* PdCo [Cmmm, #65], +1% uniaxial strain along [001]: DFT (PBEsol) density of states N(E) averaged over approximately E_F ± 0.2 eV 0.994 states/eV per atom, spin polarization near E_F -73.61 %, maximum atom-resolved spin moment 1.890 Bohr magnetons, energy relative to the unstrained structure 0.556 meV/atom, uniaxial stress (tension positive) 1.387 GPa [measured: unstrained PdCo (phase not stated): ordered moment 1.97 μB (for Co, neutron diffraction)]
* γ-GaSe [R3m], +1.5% biaxial strain in the (0001) plane: PBE+D3(BJ) a 3.830 Å, c-axis lattice parameter 23.52 Å, density ρ 4.958 g/cm^3, avg. NN distance r_NN 2.470 Å, shortest Ga–X distance (X in the first shell) 2.447 Å, longest Ga–neighbour distance in the first coordination sphere 2.493 Å [measured: unstrained GaSe (hexagonal (lamellar)): density 5.01 g/cm³; unstrained GaSe (γ (3R), R3m): a = 3.755, c = 23.91 Å]
* monoclinic WO3 [P21/c], -1.2% biaxial strain in the (100) plane: MACE-MPA-0 (machine-learned potential) V/N 14.1 A^3/atom [measured: unstrained WO3 (P21/c): volume 13.24 Å³/atom (diffraction)]
* Sn₃S₄Se₂, two-dimensional crystal, +0.5% biaxial strain in its plane: DFT (PBEsol) (remark: doubtful) average electron effective mass 0.34 m0
* SnCdO₂ [P2₁/m, #11]: rev-vdW-DF2 V/N 17.4 A^3/atom
* SnSi₄C₃Ge₂ [P3m1, #156]: rev-vdW-DF2 density of states N(E) averaged over approximately E_F ± 0.2 eV 0.220 states/eV per atom
* AlMnLa₂O₆ [P4/mmm, #123], at 12 GPa: HSE06 hybrid DFT (remark: doubtful) maximum atom-resolved spin moment 3.295 Bohr magnetons
* cryolite-type trisodium yttrium hexafluoride [P2₁/c, #14]: DFT (PBEsol) (remark: doubtful) harmonic average of the effective mass of holes over crystal directions 8.441 m0
* 1T-TiS2 [P-3m1], -1% biaxial strain in the (0001) plane: HSE06 hybrid DFT (remark: doubtful: the step to a band edge, which was taken from another method's bands, may not hold here) computed VBM–CBM gap 0.43 eV [measured: unstrained TiS2 (C6 (CdI2 type), P-3m1): optical gap 0.7 eV (298 K, near-stoichiometric, slightly Ti-rich)]
* Zr₂Pb₄Sb₂O₁₃ [Imm2, #44], -3.6% uniaxial strain along [100]: r2SCAN meta-GGA average electron effective mass 0.36 m0
* TaCo₂Li₃O₆ [C2/m, #12]: DFT (PBEsol) maximum atom-resolved spin moment 2.500 Bohr magnetons
* CdZnAsI [R3m]: DFT (PBEsol) (remark: without LO-TO splitting) ω_max(Γ) 255 cm^-1